Calculated properties

Compound  Space group  System  Theory  Remark  Result  observed
NiAu2Zn  No. 47  -  PBEsol  -  E_f -0.09 eV per atom  -
WRh2Al3  P4/mmm  -  SCAN  -  calculated E_gap 0.00 eV  -
AgCd2AlO4  No. 121  -  PBEsol  -  E_f -1.43 eV per atom  -
BaYAgSe3  No. 63  -  r²SCAN  -  theoretical density 5.808 g cm⁻³; avg. NN distance rNN 2.773 Å; cell length a 4.274 Å; lattice constant b 14.21 Å; c 10.75 Å; avg. 1NN shell distance (Se site) 2.878 Å  a = 4.239, b = 14.03, c = 10.636 Å (diffraction, on the paper's own axes)
ZrTaMo2Ge2  No. 99  -  WC  doubtful: it includes the strain energy of another functional's geometry  E_f -0.35 eV per atom  -
RbNaAg2Se2  P-3m1  on the lattice of KNaAg2Se2  SCAN  -  calculated E_gap 0.41 eV  -
Mg2CdZn2Se5  R3m  on the lattice of Mg2CdZn2S5  SCAN  -  calculated smallest direct gap 2.139 eV  -
SrCu4Ag  F-43m  -  PET-MAD-S 1.6 (machine-learned potential)  without LO-TO splitting  maximum zone-center phonon frequency (no LO-TO splitting) 211 cm-1  -
WNbO4  No. 44  -  HSE06  -  electronic density of states near the Fermi level (within about 0.2 eV) 0.190 states/eV per atom  -
Sc4Al3N7  No. 166  -  r²SCAN  without LO-TO splitting  maximum zone-center phonon frequency (no LO-TO splitting) 761 cm-1  -
Sn2SiGeO8  No. 119  -  HISS  -  V/N 10.7 Å^3/atom  -
Li4BaSb2  R-3m  -  HSE06  -  calculated E_gap 1.03 eV  -